Simulation summary

Formula  Symmetry  System  Method  Remark  Result  measured
ordered W0.5Mo0.5S2  -  sheet  DFT-HSE06  doubtful: the step to a band edge, which was taken from another method's bands, may not hold here  calculated E_gap 0.25 eV  -
ordered Sc0.25Ga0.25Al0.5N  No. 6  +4.5% biaxial strain in the (010) plane  GW (G0W0 from PBE)  -  calculated direct gap E_g,dir 4.031 eV  -
GeSe2 (germanium diselenide)  -  sheet  PBE+D3(BJ)  -  lowest zone-center optical phonon frequency (negative if imaginary) 99.03 cm-1  -
TaNiAl2  No. 119  -1.5% uniaxial strain along [001]  optB86b-vdW  -  volume per atom 14.5 A^3/atom  -
Ta2O5 (tantala)  No. 59  +3% biaxial strain in the (100) plane  PW91  -  hole effective mass m_h* harmonically averaged over directions 2.413 m_e  -
alpha-CsSnI3  Pm-3m  +1% uniaxial strain along [001]  DFT-r2SCAN  -  calculated E_gap 0.49 eV  -
YLaSiGeO7  P1  +3.6% biaxial strain in the (010) plane, other dimensions held  DFT-PBEsol  doubtful  hole effective mass m_h* harmonically averaged over directions 2.661 m_e  -
AgV3O8  No. 11  -  PBE+U  -  cell length a 7.453 Å; b-axis lattice constant 3.641 Å; unit cell dimension c 12.25 Å; interaxial angle β in the conventional cell 106.9 degrees  -
tetragonal PTO  No. 99  -3.6% biaxial strain in the (110) plane  DFT-PBE  -  volume per atom 13.2 A^3/atom  unstrained PbTiO3 (P4mm): volume 12.67 Å³/atom (158 K, diffraction)
VNbO4  I-4m2  no spin  DFT-PBE  doubtful: it includes the strain energy of another functional's geometry  energy relative to the ferromagnetically initialized configuration 533.5 meV per V atom  -
WCrO6  P4/mmm  -  revPBE  -  average DOS within approximately ±0.2 eV of the Fermi level 0.436 states/eV per atom; Voigt–Reuss–Hill shear modulus 112.3 GPa; E_Hill 286.1 GPa; C11 524.9 GPa; C12 53.97 GPa; C13 54.90 GPa  -
ZnSnCTe  I212121  +2% biaxial strain in the (001) plane  PET-OMat-S (machine-learned potential)  -  strain energy E_s 6.309 meV/atom; ⟨σ_∥⟩ (tension positive) 2.200 GPa  -
c-boron arsenide  -  -0.8% biaxial strain in the (001) plane  GW (G0W0 from PBE)  -  calculated direct gap E_g,dir 4.072 eV  unstrained BAs (F-43m): smallest direct gap 4.12 eV (298 K, ellipsometry)
BaSnCO  No. 156  -  rev-vdW-DF2  -  volume per atom 20.7 A^3/atom  -
Ga5BAs6  No. 156  -3% biaxial strain in the (10-10) plane  DFT-PBEsol  -  calculated E_gap 0.00 eV  -
MoReS2Te2  P-6m2  at 6 GPa  PBE+D3(BJ)  -  relative volume change -8.544 %  -
Y2PdInGe4  No. 123  -  PBE+SOC  -  average DOS within approximately ±0.2 eV of the Fermi level 0.469 states/eV per atom  -
Ca2RuNbO6  No. 87  -  DFT-PBE  -  average DOS within approximately ±0.2 eV of the Fermi level 0.367 states/eV per atom; spin polarisation in the vicinity of the Fermi level -92.18 %; highest spin magnetic moment among all atomic sites 0.769 μB  -
AlB2-type niobium diboride  -  at 10 GPa  DFT-PBE  -  volume per atom 9.0 A^3/atom  -
rhombohedral GeSe  R3m  -  DFT (LDA)  -  C33 67.14 GPa; C44 50.11 GPa; Voigt-Reuss-Hill Poisson ratio ν_VRH 0.216; polycrystalline longitudinal sound velocity 4.252 km s⁻¹; transverse sound velocity v_t of the polycrystalline aggregate 2.558 km s⁻¹; Debye temperature from elastic constants 304.5 K  -
ordered Mg0.1Cd0.1Zn0.8Se  No. 156  +3% biaxial strain in the (10-10) plane  DFT-PBEsol  -  hole effective mass m_h* harmonically averaged over directions 0.381 m_e; strain energy E_s 13.08 meV/atom; ⟨σ_∥⟩ (tension positive) 3.021 GPa  -
ordered Sn1.5Ge0.5SiN4  No. 6  -  revPBE+D3(BJ)  -  calculated direct gap E_g,dir 1.141 eV  -
RhPtCo3Al10  No. 6  +2.25% biaxial strain in the (001) plane, other dimensions held  DFT-PBEsol  -  average nearest-neighbor distance ⟨d_NN⟩ 2.468 Å; min. Co–1NN distance 2.393 Å; longest Co bond length in the first coordination shell 2.715 Å  -
ZnGeO2  No. 36  on the lattice of SnGeO2  DFT-PBE  -  calculated E_gap 0.96 eV  -